PET-MAD-S 1.6 (machine-learned potential) predicts that AgLaSi (I41md) (+2.4% biaxial strain parallel to (001)) has a volume of 24.4 Å³/atom. GGA-PBEsol predicts that PtSiS (Pca21) has a volume of 16.0 Å³/atom. OFR2 gives RuLaAsO (P4/nmm) a volume of 17.8 Å³/atom. HSE predicts that AgAu3 (Fmmm) has a volume of 17.5 Å³/atom. r²SCAN predicts that Al9Cu2Sr (P6/mmm) has a volume of 18.2 Å³/atom. GGA-PBEsol predicts that Ir3Rb2CsS6 (Cm) has a volume of 21.1 Å³/atom. rSCAN predicts that Ag3Pt (Pm-3m) has a volume of 16.6 Å³/atom. LAK gives cubic InN (at 2.5 GPa) a volume of 16.0 Å³/atom. When InN (P63mc) at ambient pressure is measured, the volume is 15.39 Å³/atom (diffraction). HSEsol predicts that HfAs (R3m) has a volume of 19.3 Å³/atom. GGA-PBEsol gives AlB4P3As2 (R3m) (at 6 GPa) a volume of 13.3 Å³/atom. GGA-PBEsol gives La3GaIn2 (P4/mmm) a volume of 28.2 Å³/atom. HSE gives PbSiGe6 (I-4) (+1% biaxial strain in the (001) plane) a volume of 24.7 Å³/atom.